Simulation summary

SevenNet-l3i5 (machine-learned potential) run on BaAg₂TiTeS₂Se (space group P1) finished: lowest q = 0 optical phonon frequency ν_opt (minus sign if imaginary) = 22.85 cm⁻¹
DFT-PBEsol run on Pb₃CdSe₂Te₂ (space group R-3m) finished: hole eff. mass (directional harmonic avg.) = 0.401 m0
DFT-PBEsol run on Sr2N2S (space group C2/c) finished: computed E_gap = 0.00 eV
SevenNet-l3i5 (machine-learned potential) run on SrMgYTaO6 (space group F-43m) finished: formation energy = -2.92 eV per atom
DFT-r2SCAN run on ScAg₅ (space group C2/m) finished: bulk elastic modulus = 97 GPa
OFR2 run on Mg2Hg2ZnTe5 (space group I-4m2), +1% biaxial strain in the (001) plane finished: electron effective mass = 0.09 m0
DFT-r2SCAN run on delafossite silver indium oxide, +3.6% [11-20]/[0001] shear strain finished: electron effective mass = 0.31 m0
DFT-PBEsol run on Ba₂MgAg₃Sn₄ (space group P-4m2) finished: average DOS within approximately ±0.2 eV of the Fermi level = 0.435 states/eV per atom
OFR2 run on Ta₂Si (ditantalum silicide) (space group I4/mcm), [100] axis strained uniaxially by +1.6% finished: computed E_gap = 0.00 eV [measured: unstrained Ta2Si (I4/mcm): band gap = 0 eV (metallic, no gap)]
DFT-HSE06 run on Fe₃Pt₂PdNi₆ (space group Pmm2), at 2.5 GPa finished: average DOS within approximately ±0.4 eV of the Fermi level = 0.243 states/eV per atom, spin polarisation near the Fermi level = -19.15 %, highest spin magnetic moment among all atomic sites = 3.629 μ_B
HSE06+D3 run on C₅FeO₅ (space group C2/c), at 0.5 GPa finished: atomic volume = 15.1 Å^3/atom [measured: C5FeO5 (C2/c) at ambient pressure: volume = 16.01 Å³/atom (diffraction)]
vdW-DF-C09 run on WCl₆ (tungsten(VI) chloride) (space group R-3) (remark: doubtful) finished: electron effective mass = 0.85 m0
DFT-r2SCAN run on CoPd (space group R-3m), at 9 GPa finished: total magnetic moment per atom = 1.12 Bohr magnetons per atom [measured: CoPd (phase not stated) at ambient pressure: saturation moment per atom = 1.16 μB]
DFT-r2SCAN run on Rb₂LiScH₆ (space group Fm-3m) finished: computed lowest direct bandgap = 3.501 eV
r²SCAN+D3(BJ) run on C₁₆H₄Cl₄P₄ (space group P-1) finished: mass density = 1.871 g/cm³, mean nearest-neighbor separation = 1.402 angstrom, lattice constant a = 6.314 angstrom, b = 6.612 angstrom, c-axis lattice parameter = 10.38 angstrom, ⟨d_NN⟩ (P site, 2-fold coordination) = 1.745 angstrom
EAM (force field) run on TiAg3 (space group P4/nmm) finished: lowest q = 0 optical phonon frequency ν_opt (minus sign if imaginary) = 44.18 cm⁻¹
EAM (force field) run on Ni₂Ag₃Cu₂ (space group C2/m) finished: G_VRH = 20.27 GPa, polycrystalline Young's modulus (Hill) = 57.41 GPa, Poisson's ratio (Voigt–Reuss–Hill average) = 0.416, v_L (polycrystal) = 3.870 km s⁻¹, speed of sound (shear waves, polycrystal) = 1.469 km s⁻¹, Debye temperature from elastic constants = 204.2 K
PBE+U run on Ca₃Co₂O₆ (space group R-3c) finished: computed E_g sampled on the k-grid (possibly larger than the full-zone gap, set to 0 when less than 0.1 eV) = 0.82 eV
M06-HF run on MgLa₂ZrO₆ (space group R-3), biaxially strained by +1.5% in the (0001) plane finished: energy at which optical absorption first reaches 10 per micrometre = 13.29 eV, spectral reflectance at 589 nm = 6.619 %, refractive index at a wavelength of 589 nm = 1.693, 589 nm extinction coefficient = 0.000, refractive index at a wavelength of 193 nm = 1.763, 193 nm extinction coefficient = 0.000
DFT (LDA) run on BaCuGa3 (space group I4mm), +2.4% biaxial strain in the (001) plane finished: average DOS within approximately ±0.2 eV of the Fermi level = 0.451 states/eV per atom
MS-PBEl run on HfTaSe₄ (space group P-3m1), biaxially strained by +0.5% in the (0001) plane finished: computed E_gap = 0.00 eV
DFT-r2SCAN run on MoTa2Nb4 (space group C2/m), at 9 GPa finished: atomic volume = 16.9 Å^3/atom
r²SCAN+D3(BJ) run on BGa₂Sb₃As₆ (space group P3m1) finished: atomic volume = 25.9 Å^3/atom
PET-OMat-S (machine-learned potential) run on Hf3Zr3CoSb2 (space group P-62m) finished: atomic volume = 21.1 Å^3/atom